Within HSE06 hybrid DFT, AcSBr (space group P4/nmm) (-1.2% uniaxial strain along [001]) is found to have a volume of 32 Å³ per atom.
Cu2 Mg1 Pd3 (space group #164) was studied in MACE-MPA-0 (machine-learned potential), where its volume equals 15 Å³ per atom.
Ga1 In2 Pd3 Rh3 Zn3 (space group #35) was studied in HSEsol, where its volume equals 14 Å³ per atom.
Within DFT (PBEsol), BeO (space group P63/m) (at 4.5 GPa) is found to have a volume of 8 Å³ per atom. When BeO (P63mc) at ambient pressure is measured, the volume is 6.90 Å³/atom (diffraction).